At the GGA-PBE level, L12 PtNi3 (Pm-3m) shows a volume per atom of 12.2 Å³/atom.

According to GFN1-xTB (tight binding), Si$_2$GeSn (P3m1, trigonal) (-1.5% equibiaxial strain in (0001)) has a lowest q = 0 optical phonon frequency ν$_{opt}$ (minus sign if imaginary) of 34.82 cm^-1.

According to PET-OMAD-S (machine-learned potential), PbZnTe2 (R3m) (remark: without LO-TO splitting) has a highest-frequency Γ mode without LO–TO splitting of 180 cm^-1.

According to rSCAN, Y$_3$CF$_5$ (P$\bar{6}$2m, hexagonal) has an average electron effective mass of 0.66 m0.

According to GGA-PBE, delafossite copper indium oxide (-2% equibiaxial strain in (0001)) (remark: doubtful) has a mean in-plane normal stress in the tension-positive convention of -3.806 GPa.

Measurements on HfTiO4 (Pbcn) find a density of 7.21 g/cm³. At the GGA-PBE level, HfTiO$_4$ (hafnium titanate) (I4$_1$/amd, tetragonal) shows a calculated density of 7.874 g/cm^3, a mean NN distance of 2.134 Å, a lattice parameter a of 4.968 Å, a c of 9.923 Å and a ⟨d$_{NN}$⟩ (Ti site, 8-fold coordination) of 2.125 Å.

At the GGA-PBE level, Rb$_2$PbSnBr$_6$ (P4/mmm, tetragonal) shows an enthalpy of formation of -1.29 eV atom⁻¹.

At the MACE-MPA-0 (machine-learned potential) level, SrInGe (Pnma, orthorhombic) shows a volume per atom of 27.8 Å³/atom.

According to GGA-PBEsol, W$_3$GeSi$_5$ (Fmm2, orthorhombic) (+3% equibiaxial strain in (001)) has a volume per atom of 14.3 Å³/atom.

According to revTPSS, Ba$_3$NBi (Pm$\bar{3}$m, cubic) has a volume per atom of 34.6 Å³/atom.

At the optB86b-vdW level, Zr$_2$FePd$_3$ (R$\bar{3}$m, rhombohedral) shows a volume per atom of 16.5 Å³/atom.

According to PBE+D3(BJ), ZrWSe2Te2 (P3m1) has a calculated density of 8.100 g/cm^3, a mean NN distance of 2.706 Å, a lattice parameter a of 3.454 Å, a c of 27.31 Å and a ⟨d$_{NN}$⟩ (Zr site, 6-fold coordination) of 2.844 Å.

According to GGA-PBEsol, HfMoNbN$_3$ (Imm2, orthorhombic) (at a pressure of 16 GPa) has a N(E) within ~0.2 eV of E$_F$ of 0.383 states/eV per atom.

At the r²SCAN level, LiPTeO$_6$ (Imma, orthorhombic) shows a calculated density of 4.195 g/cm^3, a mean NN distance of 1.793 Å, a lattice parameter a of 6.367 Å, a b of 6.963 Å, a c of 9.339 Å and a ⟨d$_{NN}$⟩ (P site, 6-fold coordination) of 1.692 Å.

Measurements on Ag (Fm-3m) find a volume of 16.87 Å³/atom (diffraction). At the PBE+D3(BJ) level, fcc silver shows a volume per atom of 16.8 Å³/atom.

According to SevenNet-0 (machine-learned potential), Sr$_2$HfTiO$_6$ (Amm2, orthorhombic) (input structure: Amm2 (No. 38)) has a volume per atom of 13.5 Å³/atom.

At the PBE+D3(BJ) level, Hf$_2$ZrS$_6$ (C2/m, monoclinic) (-3% equibiaxial strain in (001)) shows a volume per atom of 20.5 Å³/atom.

At the GGA-PBE level, Ho$_3$CoSi$_2$ (Pnma, orthorhombic) shows a volume per atom of 21.2 Å³/atom.

According to GGA-PBE, Mn$_2$PdZn (P4/mmm, tetragonal) (-0.5% equibiaxial strain in (001)) has an ε$_⊥$ (normal to the (001) plane) of 0.923 %.

According to GFN1-xTB (tight binding), CSi3 (P3m1) has a volume per atom of 16.3 Å³/atom.

According to TPSS, Mg$_3$Cd$_4$HgSe$_8$ (Pm, monoclinic) has an average electron effective mass of 0.12 m0.

According to PET-OMat-S (machine-learned potential), W$_2$AlN (P6$_3$/mmc, hexagonal) has an isotropic shear modulus μ (Hill approximation) of 110.8 GPa, an E$_{VRH}$ of 288.4 GPa, an elastic constant C$_{11}$ of 400.1 GPa, an elastic constant C$_{12}$ of 223.8 GPa, an elastic constant C$_{13}$ of 116.4 GPa and an elastic constant C$_{33}$ of 470.0 GPa.

According to GGA-PBE, Ge3C (P-4m2) (+2.4% shear strain between [100] and [001]) has a N(E) within ~0.2 eV of E$_F$ of 0.112 states/eV per atom, a strain energy of 2.494 meV atom⁻¹ and a shear component of the stress tensor of 1.882 GPa.

At the GGA-PBE level, LuMn$_6$GaGe$_5$ (P6mm, hexagonal) shows a largest local magnetic moment (spin contribution) of 2.070 Bohr magnetons.

In experiments on unstrained ZnS (F-43m), the density is 4080 kg/m³ (polycrystal, standard CVD). At the GGA-PBE level, zinc-blende ZnS (F$\bar{4}$3m, cubic) (+0.8% [001] uniaxial strain) shows a calculated density of 4.000 g/cm^3, a mean NN distance of 2.360 Å, a shortest S nearest-neighbour distance of 2.360 Å, a longest S bond length in the first coordination shell of 2.360 Å and an average transverse strain of -0.294 %.

At the CHGNet 0.3.0 (machine-learned potential) level, Cr$_6$Cu$_2$CN (Fm$\bar{3}$m, cubic) (+3.6% equibiaxial strain in (111)) shows a strain energy of 16.63 meV atom⁻¹ and a mean in-plane normal stress in the tension-positive convention of 6.441 GPa.

At the r2SCAN+SOC level, Ba10InAl10Sb (Pmm2) (remark: doubtful: it includes the strain energy of another functional's geometry) shows an enthalpy of formation of -0.45 eV atom⁻¹.

According to GGA-PBEsol, MnCo (P-6m2) (+3% uniaxial strain along [0001]) has a N(E) within ~0.2 eV of E$_F$ of 1.374 states/eV per atom, a mean Fermi speed of 3.133 10⁵ m/s, a strain energy of 13.91 meV atom⁻¹ and a uniaxial tensile stress (negative in compression) of 14.71 GPa.

In the lab, GaSe (P63/mmc) shows a volume of 24.13 Å³/atom (diffraction). According to PBE+D4, β-gallium selenide (P6$_3$/mmc, hexagonal) has a volume per atom of 24.2 Å³/atom.

In the lab, unstrained AlCu (C2/m) shows a volume of 14.03 Å³/atom (diffraction). At the GGA-PBE level, AlCu (R$\bar{3}$m, rhombohedral) (+1.5% [0001] uniaxial strain) shows a volume per atom of 13.9 Å³/atom.

According to GGA-PBE, NaAsF$_4$ (R$\bar{3}$m, rhombohedral) has a volume per atom of 13.0 Å³/atom.

At the GGA-PBE level, Rb2RuF6 (#164) shows a volume per atom of 17.6 Å³/atom.